First-principles data

MACE-MPA-0 (machine-learned potential) predicts that the Ru2NiAl3(010) surface (Cmmm, #65) (18.5 Å thick film) has a specific surface energy of 2.1 J/m2.
PBE+D3(BJ) predicts that antifluorite Li2Se (Fm-3m) has an average volume per atom of 17 Å³/atom. When it is measured, the volume is 18.05 Å³/atom (diffraction).
MACE-MPA-0 (machine-learned potential) gives Ta3MoGe4Si4 (I4mm, #107) an arithmetic mean of the Voigt and Reuss shear moduli of 111.4 GPa, a Hill-averaged Young's modulus of 271.1 GPa, an elastic stiffness constant C11 of 327.1 GPa, an elastic stiffness constant C12 of 48.17 GPa, an elastic stiffness constant C13 of 78.01 GPa and an elastic stiffness constant C33 of 382.1 GPa.
PBE0@PBE predicts that AlIn2Ga9Se12 (P31m, #157) has a calculated E_g of 2.3 eV.
WC predicts that K6Si2O7 (P2_1/c, #14) has a calculated max. energy gap near E_F of 3.746 eV and a calculated energy gap between occupied and unoccupied states of 3.746 eV.
PET-OMat-S+D3(BJ) (machine-learned potential) predicts that In3GaSe2S2 (P3m1) has an arithmetic mean of the Voigt and Reuss shear moduli of 15.24 GPa, a Hill-averaged Young's modulus of 38.94 GPa, a highest zone-center phonon frequency of the computed cell of 290.3 1/cm, an energy of mixing ΔE_mix (reference states: In2SeS and Ga2SeS, both in space group P-6m2) of 27.06 meV/atom and a Poisson's ratio ν_H in the Hill approximation of 0.277.
PET-OMat-S (machine-learned potential) predicts that Pd3Ni3Ge2Si (Pm, #6) has a formation energy of -0.5 eV per atom.
DFT (r2SCAN) predicts that a neutral Se antisite on the Cu site (site 1 of 3) in CuNiSe2 (P3m1, #156) (36-site supercell) has a mean outward NN displacement Δr around the defect of 0.130 Å and a maximum displacement of a host atom from its unrelaxed position of 0.412 Å.